Calculated properties

Ba2PbTe3 (P-3m1); rSCAN (remark: doubtful: it includes the strain energy of another functional's geometry); formation enthalpy: -1.5 eV atom⁻¹
Mg2FeH6 (Fm-3m); PET-OMat-S (machine-learned potential); atomic volume: 7 Å³ per atom [experiment: volume 7.38 Å³/atom (diffraction)]
CdHg2MgSe4 (P4mm); BEEF-vdW; formation enthalpy: -0.4 eV atom⁻¹
HfTiVTe6 (P3m1), -1.6% biaxial strain in the (0001) plane; LDA; net magnetization: 0.1 μB/atom
Al5As2N3 (R3m), in the Ga5N3As2 lattice; LDA (VWN); near-Fermi-level density of states (DOS, window half-width ≈ 0.2 eV): 0.151 states/eV per atom
MoReS6Ti (Cm); r²SCAN+D3(BJ); shortest Mo–neighbor distance in the first coordination shell: 2.391 Å; largest Mo–ligand distance in the first coordination shell: 2.399 Å
InO3Sb (Pnma); HSE06; calculated minimum direct band gap: 3.047 eV; median photon energy hν for optical transitions: 7.441 eV
TiMnPtIn (F-43m), on the lattice of TiMnPtAl; WC; near-Fermi-level density of states (DOS, window half-width ≈ 0.2 eV): 0.263 states/eV per atom; average vF: 2.020 10⁵ m/s; largest single-site spin moment (m_max): 0.000 Bohr magnetons
Bi3CoMn (Cmmm), +1.8% [001]/[010] shear strain; PBEsol; mean distance to the closest neighbouring atom: 2.660 Å; shortest Co–neighbor distance in the first coordination shell: 2.574 Å; largest Co–ligand distance in the first coordination shell: 2.720 Å
C3H12BN (R3m), under 3 GPa pressure; r²SCAN+D3(BJ); electron effective mass m*: 1.42 m_0
PtSe3SnTe3Zr (Cm); rVV10; atomic volume: 28 Å³ per atom
CHgMn2 (R-3m); r2SCAN; mass per unit volume: 10.33 g/cm³; mean distance to the closest neighbouring atom: 2.230 Å; a: 2.992 Å; unit-cell parameter c: 20.06 Å; average Hg-site bond length (12 nearest neighbors): 2.940 Å